Formula  Space group  Case  Theory  Remark  Result  measured
intermetallic Cu<sub>2</sub>CoSn  R3m, rhombohedral  at 2.5 GPa  HSE06  -  D(E) averaged from about 0.2 eV below to about 0.2 eV above E<sub>F</sub> 0.202 states/eV per atom; spin polarisation in the vicinity of the Fermi level -13.40 %; highest spin moment of any atom 1.923 μ_B  -
thallium tantalum fluoride TlTaF<sub>6</sub>  R-3, rhombohedral  -  GGA-PBEsol  without LO-TO splitting  maximum zone-center phonon frequency (no LO-TO splitting) 677 cm^-1  -
HT-TiPtGe  -  +4.5% shear strain between [001] and [100]  GGA-PBEsol  -  strain energy 8.632 meV per atom; shear stress component 3.986 GPa  -
intermetallic CaAu<sub>5</sub>Ga<sub>2</sub>  Immm, orthorhombic  -  GGA-PBEsol  -  enthalpy of formation -0.38 eV atom⁻¹  -
CaMgCo2Si2  P-3m1  -  PBEsol+SOC  -  net magnetic moment μ 0.10 μB/atom  -
Rb4HfS4  I-42m  at 2 GPa  r²SCAN  -  V/N 36.2 Å³/atom  -
Pt3AgCu4  Pmm2  -3% uniaxial strain along [010]  PET-MAD-S 1.6 (machine-learned potential)  -  strain energy 2.877 meV per atom; uniaxial stress σ (positive in tension) -2.058 GPa  -
scandium silver selenide ScAgSe<sub>2</sub>  R-3m, rhombohedral  -  WC  -  harmonic average of the effective mass of holes over crystal directions 0.268 m0  -
molybdenum vanadium telluride Mo<sub>2</sub>VTe<sub>6</sub>  C2/m, monoclinic  -  TM  -  D(E) averaged from about 0.2 eV below to about 0.2 eV above E<sub>F</sub> 0.497 states/eV per atom; spin polarisation in the vicinity of the Fermi level 23.21 %; highest spin moment of any atom 1.555 μ_B  -
intermetallic Cr<sub>4</sub>RuIr<sub>4</sub>  Imm2, orthorhombic  -  MACE-MPA-0 (machine-learned potential)  -  enthalpy of formation -0.08 eV atom⁻¹  -
CoNiCl6  P-31m  -  r2SCAN+rVV10  -  V/N 21.2 Å³/atom  -
CaAl<sub>2</sub>Po<sub>4</sub>  I422, tetragonal  -  PET-MAD-S 1.6 (machine-learned potential)  -  elastic constant C<sub>44</sub> 17.13 GPa; Poisson's ratio from the Hill-averaged bulk and shear moduli 0.306  -
C<sub>7</sub>H<sub>8</sub>N<sub>4</sub>Se  P2<sub>1</sub>, monoclinic  -  MACE-MPA-0+D3(BJ) (machine-learned potential)  without LO-TO splitting  maximum zone-center phonon frequency (no LO-TO splitting) 3145 cm^-1  -
intermetallic MgTaRuCu  P4<sub>2</sub>/mmc, tetragonal  -  GGA-PBEsol  -  D(E) averaged from about 0.4 eV below to about 0.4 eV above E<sub>F</sub> 0.646 states/eV per atom; energy relative to the ordered F-43m structure 6.848 meV per atom  -
intermetallic Mn<sub>3</sub>Sn<sub>2</sub>  Pnma, orthorhombic  -  GGA-PBEsol  -  V/N 15.8 Å³/atom  -
Ce<sub>2</sub>N<sub>2</sub>Cl<sub>5</sub>  Cmmm, orthorhombic  at 1 GPa  r²SCAN  -  V/N 26.0 Å³/atom  -
MoVTe4  P-3m1  +2% biaxial strain in the (0001) plane  LDA  -  theoretical electronic band gap 0.00 eV  -
AsNO  Cc, monoclinic  -  GGA-PBEsol  -  bulk elastic modulus 39 GPa  -
ruthenium germanide Ru<sub>2</sub>Ge<sub>3</sub>  C2/c, monoclinic  -  optB88-vdW  doubtful: it includes the strain energy of another functional's geometry  enthalpy of formation -0.11 eV atom⁻¹  -
monoclinic Cu<sub>2</sub>GeS<sub>3</sub>  Cc, monoclinic  -  GGA-PBEsol  -  enthalpy of formation -0.37 eV atom⁻¹  formation enthalpy -213.7 kJ/mol (298 K, EMF with Cu4RbCl3I2 solid electrolyte)
ZrGeO<sub>4</sub>  P-4m2, tetragonal  -  GGA-PBEsol  -  V/N 10.6 Å³/atom  ZrGeO4 (I41/a): volume 10.41 Å³/atom (diffraction)
Ga<sub>4</sub>In<sub>3</sub>P<sub>5</sub>As<sub>2</sub>  R3m, rhombohedral  +3% biaxial strain in the (0001) plane, other dimensions held  HSE06  -  theoretical direct gap E<sub>g</sub>,dir 0.758 eV  -
antiperovskite Li<sub>3</sub>SeH  -  +0.5% biaxial strain in the (111) plane  r²SCAN  -  strain energy 0.073 meV per atom; ⟨σ<sub>∥</sub>⟩ (tension positive) 0.457 GPa  -
SrPbHgO<sub>2</sub>Cl<sub>2</sub>  Cm, monoclinic  -  HSE06  -  Debye temperature from elastic wave velocities 180.1 K  -